{"compound": "Ag2AlBS4", "space_group": "C2, no. 5", "method": "PET-OMAD-S (machine-learned potential)", "volume [Å³/atom]": 18.1}
{"compound": "MgHg3STe3", "space_group": "Pm, no. 6", "method": "MACE-MPA-0 (machine-learned potential)", "volume [Å³/atom]": 33.9}
{"compound": "Co3Ag2Al", "space_group": "C2/m", "method": "SevenNet-0 (machine-learned potential)", "volume [Å³/atom]": 13.4}
{"compound": "NbAu2Zn3", "space_group": "P4/mmm, no. 123", "method": "r2SCAN", "volume [Å³/atom]": 15.7}
{"compound": "Ta5Pd", "space_group": "P-1, no. 2", "method": "MS0", "volume [Å³/atom]": 17.1}
{"compound": "CoPdZn2", "space_group": "P4/mmm, no. 123", "method": "r2SCAN", "volume [Å³/atom]": 12.7}
{"compound": "CoFe", "space_group": "Pm-3m", "experiment": "volume 11.66 Å³/atom (diffraction)", "method": "SevenNet-0 (machine-learned potential)", "volume [Å³/atom]": 11.5}
{"compound": "RuSn2", "space_group": "I4/mcm", "experiment": "volume 19.37 Å³/atom (diffraction)", "method": "r2SCAN", "volume [Å³/atom]": 19.6}
{"compound": "Mn6Fe4CoGe", "space_group": "Amm2, no. 38", "method": "PBEsol", "volume [Å³/atom]": 11.0}
{"compound": "Sc2GeO2", "space_group": "I4/mmm, no. 139", "method": "r2SCAN", "volume [Å³/atom]": 15.9}
{"compound": "AlGa3Sb2As2", "space_group": "Amm2", "method": "PBEsol", "remark": "doubtful: two programs disagree under PBEsol", "volume [Å³/atom]": 27.2}
{"compound": "CdHgZn3Te5", "space_group": "R3m, no. 160", "method": "HSE06", "volume [Å³/atom]": 31.5}
{"compound": "K2Sb2SSe3", "space_group": "P1, no. 1", "method": "PBEsol", "volume [Å³/atom]": 31.2}
{"compound": "Y3TiO6", "space_group": "R3, no. 146", "method": "r2SCAN", "volume [Å³/atom]": 13.4}
{"compound": "Ba2PtPdGa6", "space_group": "R-3m, no. 166", "method": "MACE-MPA-0 (machine-learned potential)", "volume [Å³/atom]": 23.3}
{"compound": "L12 Fe3Ga", "space_group": "Pm-3m", "experiment": "volume 12.67 Å³/atom (diffraction)", "method": "PET-OMat-S (machine-learned potential)", "volume [Å³/atom]": 12.2}